Simulation summary

r2SCAN meta-GGA run on hexagonal Au5In [P-6m2] finished: mean density of states in a window of roughly ±0.2 eV centred on E_F = 0.282 states/eV per atom, direction-averaged Drude plasma frequency = 7.741 eV, ab-plane unscreened plasma frequency = 7.447 eV, c-axis Drude plasma frequency = 8.300 eV, mean ρ_0 × λ over crystal directions = 10.64 10⁻¹⁶ Ω m², basal-plane ρλ = 10.65 10⁻¹⁶ Ω m²
HSEsol run on Y2Cu2Te [P-6m2] finished: mean density of states in a window of roughly ±0.2 eV centred on E_F = 0.523 states/eV per atom
DFT-LDA run on trigonal RuPt [P-3m1] finished: mean density of states in a window of roughly ±0.2 eV centred on E_F = 1.248 states/eV per atom, average v_F = 4.039 10⁵ m/s
DFT (PBEsol) run on orthorhombic LaCoRh [Imma], keeping the LaIrRh lattice finished: mean density of states in a window of roughly ±0.2 eV centred on E_F = 1.104 states/eV per atom, near-E_F spin polarization = -46.02 %, maximum local spin moment = 1.043 μ_B
BEEF-vdW run on cubic AgCuSb [F-43m], (001) biaxial strain, ε_∥ = -4.5%, ε_⊥ = 0 finished: mean density of states in a window of roughly ±0.2 eV centred on E_F = 0.333 states/eV per atom, average v_F = 9.900 10⁵ m/s, energy relative to the unstrained structure = 45.01 meV per atom, average in-plane stress (tensile positive) = -8.749 GPa
DFT (PBEsol) run on tetragonal SrPd2GeP [I4mm] finished: mean density of states in a window of roughly ±0.2 eV centred on E_F = 0.453 states/eV per atom, polycrystalline shear modulus in the Voigt-Reuss-Hill approximation = 45.52 GPa, isotropic Young's modulus in the Voigt–Reuss–Hill (VRH) scheme = 118.9 GPa, elastic modulus C11 = 173.4 GPa, elastic modulus C12 = 47.64 GPa, elastic modulus C13 = 79.78 GPa
TM run on NiB [I41/amd] finished: mean density of states in a window of roughly ±0.2 eV centred on E_F = 0.562 states/eV per atom, relative energy E_rel (reference: Cmcm structure) = 16.10 meV per atom
r²SCAN+rVV10 run on orthorhombic PtAsO2F6 [Cmmm] finished: mean density of states in a window of roughly ±0.2 eV centred on E_F = 0.384 states/eV per atom, near-E_F spin polarization = -90.27 %, maximum local spin moment = 0.329 μ_B
DFT (PBEsol) run on Ti2NAs [P63/mmc], on the lattice of Ti2NP finished: mean density of states in a window of roughly ±0.2 eV centred on E_F = 0.322 states/eV per atom
r2SCAN meta-GGA run on tetragonal HfMoSn [I4/mmm], keeping the HfNbSn lattice finished: mean density of states in a window of roughly ±0.2 eV centred on E_F = 0.625 states/eV per atom
AM05 run on Pd5Sn [C2/m] finished: mean density of states in a window of roughly ±0.2 eV centred on E_F = 0.733 states/eV per atom
AM05 run on trigonal Ba2SrCd2 [P-3m1] finished: mean density of states in a window of roughly ±0.2 eV centred on E_F = 1.214 states/eV per atom
N12-SX run on IrZn2 [Fm-3m] finished: mean density of states in a window of roughly ±0.2 eV centred on E_F = 0.271 states/eV per atom, average v_F = 9.016 10⁵ m/s
DFT (PBEsol) run on trigonal TaCrC [P3m1], biaxially strained by -0.75% in the (11-20) plane finished: mean density of states in a window of roughly ±0.2 eV centred on E_F = 0.425 states/eV per atom, average v_F = 3.981 10⁵ m/s, energy relative to the unstrained structure = 2.316 meV per atom, average in-plane stress (tensile positive) = -4.327 GPa
HSE06 hybrid DFT run on tetragonal PbGe3 [I-42d], keeping the SnGe3 lattice finished: mean density of states in a window of roughly ±0.2 eV centred on E_F = 0.012 states/eV per atom
DFT-LDA run on monoclinic WAs2 [C2/m], uniaxially strained by +1% along [010] finished: mean density of states in a window of roughly ±0.2 eV centred on E_F = 0.406 states/eV per atom
MS2 run on tetragonal Mg3YCu4 [P4/mmm] finished: mean density of states in a window of roughly ±0.2 eV centred on E_F = 0.476 states/eV per atom
DFT-LDA run on tetragonal CaMnAs [P4/nmm], keeping the BaMnAs lattice finished: mean density of states in a window of roughly ±0.2 eV centred on E_F = 0.567 states/eV per atom, near-E_F spin polarization = -30.09 %, maximum local spin moment = 1.968 μ_B
DFT-LDA run on trigonal HfMoS3Te [P3m1] finished: mean density of states in a window of roughly ±0.2 eV centred on E_F = 0.612 states/eV per atom
TPSS run on Fe3Ge [Pm-3m] finished: mean density of states in a window of roughly ±0.2 eV centred on E_F = 0.668 states/eV per atom, average v_F = 2.651 10⁵ m/s, near-E_F spin polarization = -50.24 %, maximum local spin moment = 2.170 μ_B; vs measured: ordered moment 2.2 μB (for Fe, by magnetisation measurements)
HSEsol run on cubic ZrGa7 [Fm-3m] (remark: doubtful) finished: mean density of states in a window of roughly ±0.2 eV centred on E_F = 0.435 states/eV per atom
r2SCAN meta-GGA run on cubic HfNiRhIn [F-43m] finished: mean density of states in a window of roughly ±0.2 eV centred on E_F = 0.634 states/eV per atom, average v_F = 4.416 10⁵ m/s, direction-averaged Drude plasma frequency = 4.730 eV, mean ρ_0 × λ over crystal directions = 10.56 10⁻¹⁶ Ω m²
r2SCAN meta-GGA run on orthorhombic WMoIrPt [Pmmm] finished: mean density of states in a window of roughly ±0.2 eV centred on E_F = 0.546 states/eV per atom, average v_F = 5.170 10⁵ m/s
WC run on V3Nb [P4/mmm] finished: mean density of states in a window of roughly ±0.2 eV centred on E_F = 1.755 states/eV per atom, average v_F = 3.476 10⁵ m/s
WC run on rhombohedral CaPdCuZn [R3m] finished: mean density of states in a window of roughly ±0.2 eV centred on E_F = 0.409 states/eV per atom, average v_F = 7.673 10⁵ m/s
TM run on orthorhombic InB3Sb2As2 [Amm2], biaxially strained by -3% in the (001) plane (remark: doubtful: it relaxed to a cell whose proportions differ from the given one's by over 8%) finished: mean density of states in a window of roughly ±0.2 eV centred on E_F = 0.188 states/eV per atom, energy relative to the unstrained structure = 16.11 meV per atom, average in-plane stress (tensile positive) = -4.973 GPa
r2SCAN meta-GGA run on orthorhombic Ti2InB2 [Cmmm] finished: mean density of states in a window of roughly ±0.2 eV centred on E_F = 0.374 states/eV per atom, direction-averaged Drude plasma frequency = 3.684 eV, mean ρ_0 × λ over crystal directions = 15.87 10⁻¹⁶ Ω m²
r2SCAN meta-GGA run on orthorhombic SrZn [Cmcm], keeping the SrAl lattice finished: mean density of states in a window of roughly ±0.2 eV centred on E_F = 0.911 states/eV per atom, average v_F = 4.009 10⁵ m/s, direction-averaged Drude plasma frequency = 4.368 eV, mean ρ_0 × λ over crystal directions = 14.81 10⁻¹⁶ Ω m²
HSE06 hybrid DFT run on monoclinic Ga3AlN3As [Pm], keeping the In3AlN3As lattice finished: mean density of states in a window of roughly ±0.2 eV centred on E_F = 0.031 states/eV per atom
r²SCAN+SOC run on cubic TaPt3 [Pm-3m], keeping the TaRu3 lattice finished: mean density of states in a window of roughly ±0.2 eV centred on E_F = 1.035 states/eV per atom, average v_F = 2.741 10⁵ m/s
SOGGA run on LaCuZnAl2 [I-4m2], on the lattice of LaAuZnAl2 finished: mean density of states in a window of roughly ±0.2 eV centred on E_F = 0.449 states/eV per atom
HSE06 hybrid DFT run on TiNbP2 [P-3m1], on the lattice of TiWP2 finished: mean density of states in a window of roughly ±0.2 eV centred on E_F = 0.458 states/eV per atom, average v_F = 4.492 10⁵ m/s